With DFT-PBE, we obtain for U2SbN2 in I4/mmm a V/N of 18.5 Å3/atom. As measured, U2SbN2 (I4/mmm) has a volume of 18.67 Å³/atom (diffraction).
Calculations on LaIr2Ge2 in I4/mmm with DFT (r2SCAN) yield a smallest principal plasma frequency of 3.12 eV, a ħω_p (largest principal component) of 5.59 eV, a r.m.s. velocity on the Fermi surface of 6.39 10⁵ m/s, a resistivity–MFP product of 19.1 10⁻¹⁶ Ω m², a best-axis resistivity scaling figure of merit ρ0 × λ of 10.8 10⁻¹⁶ Ω m² and a (ρλ)_max (worst axis) of 30.7 10⁻¹⁶ Ω m².